[MACE-MPA-0 (machine-learned potential)] TlSe-type GaInTe2 (space group I4/mcm), (100) in-plane biaxial strain of -2%: energy relative to the unstrained cell = 4.083 meV/atom, mean in-plane stress, positive in tension = -1.064 GPa
[OFR2] Cr8Ru (space group I4/mmm), +3% biaxial strain in the (001) plane: density of states within about 0.2 eV of the Fermi level = 1.003 states/eV per atom
[mBEEF] Au2SrP2 (space group I4/mmm): volume = 20 Å³/atom
[DFT-HSE06] InAg2Sc3 (space group P4/mmm): density of states within about 0.2 eV of the Fermi level = 0.495 states/eV per atom
[DFT (LDA)] NiCo2Fe (space group P2/m) (remark: without LO-TO splitting): highest zone-center phonon frequency = 315 cm-1
[DFT-r2SCAN] WK2Cl4I2 (space group I4/mmm): density = 3.864 g/cm³, mean distance to the nearest neighbour = 2.729 Å, lattice constant a = 7.227 Å, lattice constant c = 10.82 Å, mean distance from the W site to its 4 nearest neighbours = 2.365 Å
[LAK] KCrTeO6 (space group P312), at 5 GPa: mean electron effective mass = 3.81 m_e
[DFT-r2SCAN] B2 TiNi, pressure: 8 GPa: reflectance at 589 nm = 27.70 %, extinction coefficient at 589 nm = 1.167, refractive index at 193 nm = 0.727, extinction coefficient at 193 nm = 2.247
[DFT-r2SCAN] HgB2GeO6 (space group R-3), (11-20) in-plane biaxial strain of -0.75%: volume = 10 Å³/atom
[DFT-PBEsol] Ga3Rh2Fe (space group P4/mmm) (remark: without LO-TO splitting): highest zone-center phonon frequency = 271 cm-1
[PET-MAD-S 1.6 (machine-learned potential)] Ba2N6IBr (space group Pm): formation energy = -0.9 eV/atom
[PET-OMAD-S (machine-learned potential)] Sr4N2HCl (space group R-3m): lowest optical phonon at the zone centre (negative if imaginary) = 50.04 cm⁻¹
[PBEsol+DMFT] CoIrLu2 (space group P4/mmm): largest lasting moment of a d shell in the paramagnet = 0.488 μB, largest instantaneous moment of a d shell = 1.504 μB, mass enhancement of the quasiparticles = 1.842
[DFT (LDA)] SnPt2U2 (space group P4/mbm), sheared by +4.5% between the [100] and [001] axes: calculated band gap = 0.0 eV; vs expt.: unstrained SnPt2U2 (P42/mnm): band gap = 0 eV (a metal, no gap)
[DFT-PBEsol] IrAl8 (space group I4/mmm), -2.25% biaxial strain in the (110) plane, other dimensions held: calculated band gap = 0.0 eV
[AM05] GaAuSc (space group P-6m2): calculated band gap = 0.0 eV
[DFT-r2SCAN] Cd2Au2ScY (space group P4/mmm), (110) in-plane biaxial strain of -1.5%: strain normal to the (110) plane = 1.097 %
[DFT-HSE06] Zr2AuAg3K4S8 (space group C2), under uniaxial strain of +1.6% in the [001] direction, other dimensions fixed: mean electron effective mass = 0.39 m_e
[DFT (LDA)] Mg2HfPb (space group P4/mmm), +6.75% shear strain between [100] and [001]: density of states within about 0.2 eV of the Fermi level = 0.449 states/eV per atom, mean Fermi velocity = 5.789 10⁵ m/s, energy relative to the unstrained cell = 15.61 meV/atom, shear stress = 3.607 GPa
[DFT-r2SCAN] Al7Co2Mn2 (space group C2/m), (001) in-plane biaxial strain of -1%: lattice constant a = 6.158 Å, lattice constant b = 7.632 Å, lattice constant c = 6.459 Å, density = 4.693 g/cm³, mean distance to the nearest neighbour = 2.425 Å, shortest distance from Al to its first shell of neighbours = 2.383 Å
[revTPSS] NiSrTeO6 (space group P312): hole mass (harmonic mean over directions) = 3.195 m_e
[DFT-PBEsol] Cd3Mg2SSe4 (space group Imm2): volume = 27 Å³/atom
[DFT-HSE06] chalcostibite CuSbS2, pressure: 4.5 GPa: longest distance from S to its first shell of neighbours = 2.427 Å, change in volume = -7.107 %
[DFT-HSE06] Ti3HfO8 (space group P422): onset of strong absorption (10 per μm) = 4.158 eV, reflectance at 589 nm = 16.67 %, refractive index at 589 nm = 2.380, extinction coefficient at 589 nm = 0.000, refractive index at 193 nm = 2.776, extinction coefficient at 193 nm = 1.358